Formula & Symmetry & System & Theory & Remark & Speed of sound (shear waves, polycrystal) [km/s] & ΘD (elastic) [K] & lab value \\
\hline
Fe2Ni & Cmcm & - & MEAM (force field) & doubtful: it relaxed to a cell whose proportions differ from the given one's by over 8% & 2.445 & 362.1 & Fe2Ni (alloy, Fm-3m): Debye temperature 372.7 K (from elastic constants, from ultrasonic elastic constants at 298 K) \\
CdMnTe2 & I-42d, no. 122 & - & GGA-PBE & not the ground state & 1.550 & 160.3 & - \\
ordered Mg0.5Zn0.5WO4 & P2, no. 3 & - & GGA-PBE & - & 2.740 & 406.5 & - \\
B6N5As & Cm, no. 8 & - & GFN1-xTB (tight binding) & - & 7.665 & 1305 & - \\
ordered CsPbBr1.5I1.5 & Cmmm, no. 65 & - & GGA-PBEsol & - & 1.214 & 114.0 & - \\
Al & Fm-3m & - & r²SCAN & - & 3.838 & 508.2 & transverse speed of sound 3.04 km/s (approximate), Debye temperature 420 K (approximate value) \\
Al3P2As & Imm2, no. 44 & - & r2SCAN+D3(BJ)-ATM & - & 4.161 & 498.6 & - \\
RhNiAl2 & C2/m & - & GGA-PBEsol & - & 3.077 & 436.7 & - \\
K2LiSb & Cmcm, no. 63 & - & GGA-PBE & - & 1.871 & 187.3 & - \\
RuP2 & Pnnm, no. 58 & fixed FeP2 cell & r²SCAN & - & 5.194 & 741.2 & - \\
Al4SeS3 & Pm & - & GGA-PBEsol & - & 2.454 & 284.7 & - \\
anatase IrO2 & I4_1/amd, no. 141 & - & GGA-PBEsol & - & 2.777 & 404.8 & - \\
zinc-blende ScN & - & - & GGA-PBE & - & 3.674 & 502.8 & ScN (Fm-3m): Debye temperature 721 K \\
Al3As2P & P3m1, no. 156 & - & LDA & - & 3.584 & 426.6 & - \\
Pb2ScTaO6 & Amm2, no. 38 & - & GGA-PBEsol & - & 2.426 & 338.2 & - \\
ordered Sc0.5In0.5N & Imma, no. 74 & - & GGA-PBE & - & 4.084 & 585.3 & - \\
anatase-type ZrO2 & I41/amd & - & r²SCAN & - & 2.839 & 393.9 & ZrO2 (phase not stated): transverse speed of sound 3660 m/s (ceramic, sample density 5.70 g/cm3) \\
Si-XII & - & - & modified Tersoff (force field) & doubtful: it relaxed to a cell whose proportions differ from the given one's by over 8% & 3.427 & 440.2 & Si (Fd-3m): Debye temperature 645 K (single crystal, 280 K); Si (cubic, Fd-3m): transverse speed of sound 5.3 km/s \\
AgCuHgI4 & P222, no. 16 & - & GFN1-xTB (tight binding) & - & 1.226 & 122.9 & - \\
ordered Ga0.5Al0.5P0.5Sb0.5 & Pmm2, no. 25 & - & LDA & - & 2.987 & 344.0 & - \\
TaNbN2 & Imm2 & - & GGA-PBE & - & 4.601 & 681.2 & - \\
Sc4GaN5 & Immm & on the lattice of Sc4InN5 & r²SCAN & - & 5.098 & 740.8 & - \\
hexagonal close-packed Ni & - & - & GGA-PBEsol & - & 3.107 & 474.8 & Ni (Fm-3m): transverse speed of sound 2.96 km/s (polycrystal, 293 K); Ni (phase not stated): Debye temperature 375 K (100 to 300 K, calorimetric, chosen to fit specific heat at 100-300 K) \\
WTe2 & Pa-3, no. 205 & - & rVV10 & - & 2.152 & 242.1 & WTe2 (Pmn21): Debye temperature 134 K (from the heat capacity) \\